{"formula": "Mg6 S7 Zn1", "sg": "R-3m", "case": "ε_[0001] = +1%, uniaxial", "xc": "PET-OMat-S+D3(BJ) (machine-learned potential)", "elastic strain energy [meV atom⁻¹]": 0.655, "axial stress under uniaxial loading (tensile positive) [GPa]": 1.292}
{"formula": "TiMoCu2", "sg": "P4mm", "xc": "MACE-MPA-0 (machine-learned potential)", "second-order elastic constant C11 [GPa]": 156.3, "second-order elastic constant C12 [GPa]": 164.4, "second-order elastic constant C13 [GPa]": 136.8, "second-order elastic constant C33 [GPa]": 285.8, "second-order elastic constant C44 [GPa]": 55.28}
{"formula": "TaVWN3", "sg": "Amm2", "case": "+1.2% uniaxial strain along [001]", "xc": "TPSS", "computed energy band gap [eV]": 0.0}
{"formula": "Hf3ZrO8", "sg": "P-4m2", "case": "-1% biaxial strain in the (001) plane", "xc": "DFT (PBE)", "cell volume per atom [Å³/atom]": 11}
{"formula": "Ga1 N2 Y1", "sg": "R-3m", "xc": "SCAN", "harmonic mean of the directional hole effective masses [m_0]": 0.716}
{"formula": "As4 Sn3", "sg": "P-43m", "xc": "PBEsol+D3(BJ)", "electron band mass [m_0]": 0.24}
{"formula": "MnRu3Pt2Pd2", "sg": "Pmmm", "xc": "LAK", "remark": "not the ground state; doubtful", "magnetic moment per atom [μB per atom]": 0.1}
{"formula": "C15 HfZn2", "sg": "Fd-3m", "observed": "volume 16.34 Å³/atom (diffraction)", "xc": "DFT (PBEsol)", "cell volume per atom [Å³/atom]": 16}